Computed values

Q: What does PET-OMAD-S (machine-learned potential) give for Al3Ag (P4/mmm) (-3% equibiaxial strain in (001))?
A: The E_strain is 17.11 meV/atom and the mean in-plane normal stress in the tension-positive convention is -5.783 GPa.

Task: estimate the PET-OMAD-S (machine-learned potential) result for CaCu2SiTe4 (I-42m) (remark: without LO-TO splitting).
Answer: highest-frequency Γ mode without LO–TO splitting 356 cm-1

Task: estimate the PBEsol result for BiNb6Sb (Pm-3) (-0.5% equibiaxial strain in (001)).
Answer: volume 18 Å³/atom

Q: What does PBEsol give for rock-salt TaC (Fm-3m)?
A: The average DOS within approximately ±0.2 eV of the Fermi level is 0.313 states/eV per atom, the Fermi-surface average of vF is 9.596 10⁵ m/s, the elastic stiffness c11 is 777.2 GPa, the elastic stiffness c12 is 131.5 GPa and the elastic stiffness c44 is 183.8 GPa.
Measurements on TaC (Fm-3m) find a C11 of 550 GPa (B1, single crystal, neutron data), a C12 of 150 GPa (B1, single crystal, neutron data) and a C44 of 153 GPa (B1, single crystal, ultrasonics).

Task: estimate the r2SCAN+rVV10 result for PdTaNbSe6 (Cm) (+1.5% biaxial strain in the (001) plane, other dimensions held).
Answer: theoretical band-gap energy 0.0 eV

Q: What does r2SCAN+D3(BJ) give for BiSbSeTe2 (P1) (+6.75% shear strain between [100] and [001])?
A: The mean nearest-neighbour distance is 2.916 Å, the smallest first-neighbour distance of tellurium is 2.927 Å and the largest Te–ligand distance in the first coordination shell is 3.186 Å.

Task: estimate the MACE-MPA-0 (machine-learned potential) result for In4SbAs3 (P-43m) (+2% equibiaxial strain in (001)).
Answer: E_strain 3.676 meV/atom and mean in-plane normal stress in the tension-positive convention 0.934 GPa

Task: estimate the r2SCAN+SOC result for a sheet of TeMoO6.
Answer: theoretical minimum direct band gap 0.477 eV

Task: estimate the PET-OMat-S (machine-learned potential) result for Cu3Ir (I4/mmm) (remark: without LO-TO splitting).
Answer: highest-frequency Γ mode without LO–TO splitting 233 cm-1

Q: What does PBEsol give for NbTaO5 (I4mm)?
A: The conduction-band effective mass is 0.39 m_0.

Q: What does HSEsol give for Pb5STe4 (I4/mmm)?
A: The theoretical minimum direct band gap is 0.636 eV.

Task: estimate the revPBE result for LaNiIn2 (Cmmm).
Answer: volume 25 Å³/atom

Task: estimate the HSE06 result for Ge5Si3 (Pm) (remark: doubtful: the step to a band edge, which was taken from another method's bands, may not hold here).
Answer: theoretical minimum direct band gap 0.872 eV

Q: What does PW91 give for AlIn3N4 (P3m1)?
A: The theoretical minimum direct band gap is 0.255 eV.

Task: estimate the PBE result for triclinic Al11Mn4 (+2.4% equibiaxial strain in (100)).
Answer: lattice parameter along the a axis 4.971 Å, unit cell dimension b 5.166 Å, lattice parameter c 8.979 Å, ρ_calc 3.935 g cm⁻³, mean nearest-neighbour distance 2.473 Å and smallest first-neighbour distance of aluminum 2.385 Å
Experiment gives Al11Mn4 (P-1) a = 5.088, b = 8.844, c = 5.056 Å (single crystal, 295 K, single-crystal XRD, on the paper's own axes).

Task: estimate the PBEsol result for HgS (P3121) (at a pressure of 2 GPa).
Answer: theoretical band-gap energy 0.0 eV
Measurements on HgS (P3221) at ambient pressure find a band gap of 2.0 eV.